DFT results

[DFT (LDA)] D03 trimanganese silicide: volume = 10.4 Å³ per atom [measured: volume = 11.71 Å³/atom (diffraction)]
[DFT-HSE06] ordered AlP0.2Sb0.8 [I-4, No. 82]: volume = 27.3 Å³ per atom
[DFT-r2SCAN] Cr5Ir [P4/mmm], +3% biaxial strain in the (001) plane (remark: doubtful): net moment = 0.45 μB per atom
[HISS] InPt4Fe3 [Pmmm, No. 47]: computed band gap = 0.00 eV